When KBiSe2 (R3m) is calculated with WC, the calculated minimum direct energy gap is 1.370 eV. In the lab, KBiSe2 (alloy, Fm-3m) shows a band gap of 0.84 eV (diffuse reflectance).
We ran HISS on SrCaZnAs2 (Cmc21) and found that its calculated energy gap is 1.7 eV.
We ran optPBE-vdW on MgScCuZn (F-43m) and found that its mean atomic volume is 17 Å³ per atom.
We ran HSE06 on hafnium monosilicide (P63/mmc) (remark: doubtful: it includes the strain energy of another functional's geometry) and found that its E_f is -0.2 eV per atom. As measured, HfSi (Pnma) has a formation enthalpy of -34 kcal/mol (298 K, listed as formation energy).
When A15 Nb3Ir is calculated with PET-OMAD-S (machine-learned potential), the G_VRH is 85.27 GPa, the Young's modulus (Voigt–Reuss–Hill average) is 224.8 GPa, the elastic stiffness coefficient c11 is 358.0 GPa, the elastic stiffness coefficient c12 is 129.7 GPa, the elastic stiffness coefficient c44 is 70.05 GPa and the Poisson's ratio from the Hill-averaged bulk and shear moduli is 0.318.
When BeZn3Cd2S4Se2 (P1) is calculated with PET-OMAD-S (machine-learned potential), the incompressibility is 68 GPa.
We ran PBEsol on MgZr3 (P-6m2) and found that its E_f is 0.0 eV per atom.
When HfPt2Se6 (R-3) (on the lattice of HfPt2S6) is calculated with rVV10, the wavenumber of the lowest-lying optical phonon at the Brillouin zone centre (negative if imaginary) is -57.18 cm-1.